Simulation summary

At the rigid-ion Morse (force field) level, cubic MnCr2O4 (manganese chromium oxide) (space group No. 216) (+2% biaxial strain in the (001) plane) shows a volume of 11.1 Å³/atom. In experiments on unstrained MnCr2O4 (Fd-3m), the volume is 10.72 Å³/atom (diffraction). According to RPBE, MoNi3 (space group Pmmn) (+1.5% shear strain between [010] and [001]) has a density of states within about 0.2 eV of the Fermi level of 0.864 states/eV per atom, an energy relative to the unstrained cell of 0.820 meV/atom and a shear stress of 1.428 GPa. According to PBE+D3(BJ), hexagonal VReS4 (vanadium rhenium sulfide) (space group No. 187) has a volume of 16.2 Å³/atom. At the PET-OMAD-S (machine-learned potential) level, hexagonal Be3La2P4 (beryllium lanthanum phosphide) (space group No. 187) (-0.75% biaxial strain in the (0001) plane) (remark: without LO-TO splitting) shows a highest zone-center phonon frequency of 720 cm-1. According to GLLB-SC, anatase TiO2 (space group No. 141) (+3% shear strain between [100] and [001]) has a calculated smallest direct gap of 4.578 eV. In the lab, unstrained TiO2 (anatase, I41/amd) shows a smallest direct gap of 3.98 eV (experiment quoted from earlier work). At the rSCAN level, Ca2ZrSnO6 (space group Fm-3m) shows a calculated smallest direct gap of 4.532 eV. According to MACE-MPA-0 (machine-learned potential), monoclinic ordered GaAs0.6Sb0.4 (space group No. 8) (-3.6% biaxial strain in the (001) plane, other dimensions held) has an energy relative to the unstrained cell of 28.41 meV/atom and a mean in-plane stress, positive in tension of -5.345 GPa. At the PBE0@PBE level, a 2D sheet of In5GaSe6 (indium gallium selenide) (+0.75% biaxial strain in its plane) shows a calculated band gap of 2.69 eV. At the optB88-vdW level, hexagonal NbWS2Se2 (space group No. 187) (+1% biaxial strain in the (0001) plane) shows a density of states within about 0.2 eV of the Fermi level of 0.534 states/eV per atom, an energy relative to the unstrained cell of 3.008 meV/atom and a mean in-plane stress, positive in tension of 2.217 GPa. According to MACE-MPA-0 (machine-learned potential), cubic SrZrO3 has a longitudinal speed of sound in a polycrystal of 7.328 km/s, a transverse speed of sound in a polycrystal of 4.151 km/s and an elastic Debye temperature of 560.0 K. At the GGA-PBE level, trigonal intermetallic RhCo2Ni (space group No. 156) shows a density of states within about 0.2 eV of the Fermi level of 1.113 states/eV per atom, a mean Fermi velocity of 2.896 10⁵ m/s, a spin polarisation near the Fermi level of -47.47 %, a largest spin moment on one atom of 1.778 μB, a Drude plasma energy (mean over directions) of 5.694 eV and a Drude plasma energy (in the basal plane) of 6.201 eV. At the GGA-PBEsol level, cubic intermetallic Fe7Mo (space group No. 229) (on the lattice of Fe7Co) shows a density of states within about 0.2 eV of the Fermi level of 0.691 states/eV per atom, a spin polarisation near the Fermi level of 12.04 % and a largest spin moment on one atom of 2.283 μB. According to HSE, orthorhombic RbThCuS3 (rubidium thorium copper sulfide) (space group No. 63) has a calculated band gap of 3.03 eV. At the DFT-LDA level, orthorhombic GeTeO4 (space group No. 65) (at 20 GPa) shows a calculated smallest direct gap of 1.639 eV. At the GGA-PBEsol level, hexagonal TiSiC2 (space group No. 186) (remark: doubtful) shows a hole mass (harmonic mean over directions) of 1.566 m_e. According to revPBE, orthorhombic intermetallic PdNi (space group No. 59) (spins alternating (110) planes) (remark: doubtful) has a density of states within about 0.4 eV of the Fermi level of 1.831 states/eV per atom. At the PET-OMat-S (machine-learned potential) level, monoclinic Co4B3 (cobalt boride) (space group No. 15) (remark: without LO-TO splitting) shows a highest zone-center phonon frequency of 721 cm-1. At the GGA-PBEsol level, rhombohedral GeSi6C7 (space group No. 160) shows a volume of 10.6 Å³/atom. According to GGA-PBE, cubic BiTe (bismuth telluride) (space group No. 225) has a density of states within about 0.2 eV of the Fermi level of 0.764 states/eV per atom and a mean Fermi velocity of 12.26 10⁵ m/s. At the PET-OMAD-S (machine-learned potential) level, tetragonal Cs2AgYBr6 (cesium silver yttrium bromide) (space group No. 123) (P4/mmm order with 33% unlike pairs) shows an energy relative to the Fm-3m order of 42.96 meV/atom. At the PBE+D3(BJ) level, MgCdPI (space group P3m1) (+1% biaxial strain in the (0001) plane, other dimensions held) shows a mean distance to the nearest neighbour of 2.570 Å, a shortest distance from P to its first shell of neighbours of 2.410 Å and a longest distance from P to its first shell of neighbours of 2.535 Å. At the GGA-PBEsol level, orthorhombic BaTiO3 (barium titanium oxide) (space group No. 38) (+1.5% uniaxial strain along [010]) shows a lowest optical phonon at the zone centre (negative if imaginary) of 87.54 cm⁻¹, a mean electronic relative permittivity of 5.882 and a long-wavelength refractive index (mean over directions) of 2.425. In experiments on unstrained BaTiO3 (P4mm), the electronic permittivity is 5.76 (approximate, square of visible refractive index 2.4). In experiments on unstrained BaTiO3 (orthorhombic, Amm2), the refractive index is 2.395 (at 589 nm, least principal value). At the DFT-LDA level, Sr3W2O9 (space group R-3c) shows a formation energy of -3.00 eV/atom. At the r²SCAN level, tetragonal ordered Mg0.25Hg0.25Zn0.5Te (space group No. 115) shows a hole mass (harmonic mean over directions) of 0.240 m_e.